Computed values

According to PBEsol, lacunar spinel GaS8Ti4 has a DOS near EF (about ±0.4 eV) of 0.608 states/eV per atom.
At the PBEsol level, the (100) surface of CaPtZnAl2 in I4mm (12.4 Å film) shows a DOS near EF (about ±0.2 eV) of 0.575 states/eV per atom.
According to r2SCAN, a (110)-oriented Nb5Te4 surface in I4/m (21.8 Å slab) has a WF of 3.9 eV.
According to LDA, a (001)-oriented PPdSc surface in Pnma (7.4 Å slab) (remark: doubtful: it includes the strain energy of another functional's geometry) has a surface formation energy of 2.2 J m-2.
According to mBEEF, a (11-20)-oriented AgAl2AuO4 surface in P-6m2 (4.3 Å slab) (remark: doubtful: it includes the strain energy of another functional's geometry) has a surface formation energy of 1.3 J m-2.
According to r2SCAN+SOC, a (110)-oriented La4Sc surface in I4/mmm (5.1 Å slab) has a DOS near EF (about ±0.2 eV) of 2.062 states/eV per atom.
According to PBEsol, a neutral selenium-site vacancy (V_{Se}) (5-fold site) in MgSc3Se8Y3 in R-3m (30 atoms per supercell, pure elements as reference) has an energy of formation of 4.1 eV.
At the r2SCAN level, wurtzite-stannite Cu2HgGeS4 in Pmn21 shows a V/N of 20 Å³ per atom. Experiment gives Cu2HgGeS4 (I-42m) a volume of 19.84 Å³/atom (diffraction).
At the PBEsol+DMFT level, Co2PdPt in P4/mmm shows a largest persistent d-electron local moment in the paramagnet of 1.799 μ_B and a maximum equal-time d-shell moment of 1.943 μ_B.
At the optPBE-vdW level, a neutral zinc-on-manganese antisite (Zn_{Mn}) in CoMnZn2 in P4mm (32 atoms per supercell, pure elements as reference) (remark: doubtful: it includes the strain energy of another functional's geometry) shows an energy of formation of 0.3 eV.
At the HISS level, a vanadium substitutional on molybdenum in Ge4MoNb in C2/m (site fraction 1/6) shows a DOS near EF (about ±0.4 eV) of 0.238 states/eV per atom.
According to optB88-vdW, a (110)-oriented Ir2TaZr surface in P4/mmm (6.3 Å slab) has a DOS near EF (about ±0.2 eV) of 1.016 states/eV per atom.
At the r2SCAN+D3(BJ)-ATM level, a (010)-oriented Ag5Ga6Mg surface in C2/m (4.4 Å slab) shows a WF of 4.6 eV.
According to r2SCAN, a gold substitutional on platinum (Au_{Pt}) in Mg2PdPt in Cmmm (x_Au = 25%) has a DOS near EF (about ±0.4 eV) of 0.266 states/eV per atom.
At the rev-vdW-DF2 level, a phosphorus substitutional on arsenic (P_{As}) in AsBr6Fr2Na in Fm-3m (site fraction 1/4) (remark: doubtful: it includes the strain energy of another functional's geometry) shows a substitution energy of 0.8 eV.
According to PBEsol+DMFT, a gold substitutional on ruthenium (Au_{Ru}) in CaGa3Ru2 in Cmcm (site fraction 1/8) has a largest persistent d-electron local moment in the paramagnet of 0.135 μ_B and a maximum equal-time d-shell moment of 1.460 μ_B.
At the HLE17 level, a cobalt substitutional on hafnium (Co_{Hf}) in OII-HfO2 (x_Co = 25%) shows a net μ_spin per cell of 1.001 μ_B and a maximum local spin moment of 1.495 μ_B.
According to HSE06, Ag2Au3 in I4/mmm has a calculated band gap of 0.0 eV.
At the MS0 level, AuGeP2 in I-42d shows a DOS near EF (about ±0.4 eV) of 0.420 states/eV per atom.
According to PET-OMAD-S (machine-learned potential), AsBaSbZn2 in P4/nmm has a formation enthalpy of -0.5 eV/atom.
According to r2SCAN+SOC, MoNNb in P4/nmm has a DOS near EF (about ±0.2 eV) of 0.293 states/eV per atom.
According to HSE06, the (100) surface of SrCuGaN in P4/nmm (3.7 Å film) (remark: doubtful) has a DOS near EF (about ±0.2 eV) of 0.260 states/eV per atom.
According to MACE-MPA-0 (machine-learned potential), the (100) surface of PrCoGe in P4/nmm (4.1 Å film) has a surface formation energy of 1.1 J m-2.
At the PBEsol level, HfO2S6TiZr2 in C2 shows a harmonic average of the effective mass of holes over crystal directions of 0.708 m₀.